Simulation summary

## Au2AgSn [R3m]
PBEsol results
DOS near E$_F$ (about ±0.2 eV): 0.309 states/eV per atom

## Fe4 Mn1 Ni15 [#123]
PET-OMat-S (machine-learned potential) results
softest optical mode frequency at q = 0 (negative if unstable): 71.43 cm-1

## Ni2AgS4 [P2/m], at 3 GPa
PBEsol results
DOS near E$_F$ (about ±0.4 eV): 0.423 states/eV per atom

## Br2 Ca1 O6 [#15]
r2SCAN results
transverse wave speed c$_T$ in a polycrystalline solid: 2.167 km s⁻¹
elastic Debye temperature θ$_D$: 291.2 K

## CdBr2, sheet
PBEsol results
remark: without LO-TO splitting
highest-frequency Γ mode without LO–TO splitting: 180 cm-1

## In3 Pt7 [#12], under 10 GPa pressure
PET-OMat-S (machine-learned potential) results
average volume per atom: 16.1 Å³/atom

## Hf1 Ni1 O6 Sr2 [#123], -2.25% (110) biaxial strain
HSE06 results
net magnetic moment μ: 0.00 μB per atom

## inverse Heusler Fe$_2$CoSi
optPBE-vdW results
elastic Debye temperature θ$_D$: 518.0 K

## LaFe12 [I4/mmm]
PBEsol results
average volume per atom: 12.4 Å³/atom

## C$_{10}$H$_4$N$_2$S$_2$ [#2]
rVV10 results
average volume per atom: 12.3 Å³/atom
lab value: volume = 12.78 Å³/atom (173 K, diffraction)

## Ba2 O5 Ti2 [#47]
MACE-MPA-0 (machine-learned potential) results
average volume per atom: 14.8 Å³/atom

## Pt1 Se2 Te2 W1 [#164]
rVV10 results
remark: doubtful: differences from other cells or methods may come from unequal k-meshes, smearings or other settings
elastic stiffness c44: 17.20 GPa

## MgVO3 [Cmcm]
vdW-DF2 results
remark: doubtful: it includes the strain energy of another functional's geometry
ΔE$_f$: -2.89 eV per atom

## Cd2 K2 Pb1 Te4 [#12], ε_[100] = -1%, uniaxial
HSE06 results
maximum distance from Pb to its first-shell neighbors: 3.770 Å
mean lateral strain ε$_{lat}$: 0.164 %

## C1 Fe1 Ga1 La2 [#123]
PBEsol+DMFT results
calculated band gap: 0.00 eV

## Co3 Cu1 Ni3 [#8]
HSE06 results
calculated band gap: 0.00 eV

## As1 Cs1 Na2 [#160]
vdW-DF3-opt1 results
DOS near E$_F$ (about ±0.2 eV): 0.304 states/eV per atom
mean magnitude of the group velocity on the Fermi surface: 1.252 10⁵ m/s

## P5 Ti1 Y4 [#87]
LDA results
DOS near E$_F$ (about ±0.2 eV): 0.306 states/eV per atom

## AuCuIn2Sb4 [P3m1]
r2SCAN results
average volume per atom: 25.3 Å³/atom

## Ge3 S1 Se1 Te1 [#15]
r2SCAN results
density: 5.505 g/cm3
mean nearest-neighbour distance: 2.735 Å
length of lattice vector a: 6.943 Å
unit-cell parameter b: 12.05 Å
c: 7.001 Å
lattice angle β of the conventional cell: 109.9 deg

## C1 La1 Ru2 Zn2 [#123]
r2SCAN results
average volume per atom: 15.8 Å³/atom

## Al4 As4 Ga1 P1 [#160], with the lattice vectors of InAl$_4$PAs$_4$
SCAN results
electron band mass: 0.11 m0

## Cu2 S5 Sc2 [#84]
PBEsol results
ΔE$_f$: -0.97 eV per atom

## Ge1 O8 Pb5 [#2]
OFR2 results
calculated band gap: 2.33 eV

## copper(II) hexafluorozirconate [#2]
PBEsol results
net magnetic moment μ: 0.12 μB per atom

## aluminum nitride [#216]
MGGAC results
electron band mass: 0.38 m0

## Fe4 Ga1 Ge1 Ir2 [#115]
optB86b-vdW results
DOS near E$_F$ (about ±0.2 eV): 0.537 states/eV per atom
spin polarisation of the electronic states near the Fermi level: -27.82 %
maximum local spin moment: 2.775 Bohr magnetons

## Al4 Ir3 Pt1 [#10]
LDA (VWN) results
DOS near E$_F$ (about ±0.2 eV): 0.348 states/eV per atom

## C6H4S4 [P-1], at 0.5 GPa
HSE06+D3(BJ) results
remark: doubtful
electron band mass: 2.33 m0

## As1 In3 Se4 Zn1 [#1], P1 ordering, 50% unlike pairs
PBEsol+D3 results
calculated band gap: 0.77 eV

## Mg1 Nd1 O1 P1 [#166], +1.6% (11$\bar{2}$0) biaxial strain, out-of-plane dimension fixed
HSE06 results
maximum local spin moment: 2.825 Bohr magnetons

## Al1 Ba1 Ge1 H1 [#156]
PBEsol results
harmonic average of the effective mass of holes over crystal directions: 0.608 m0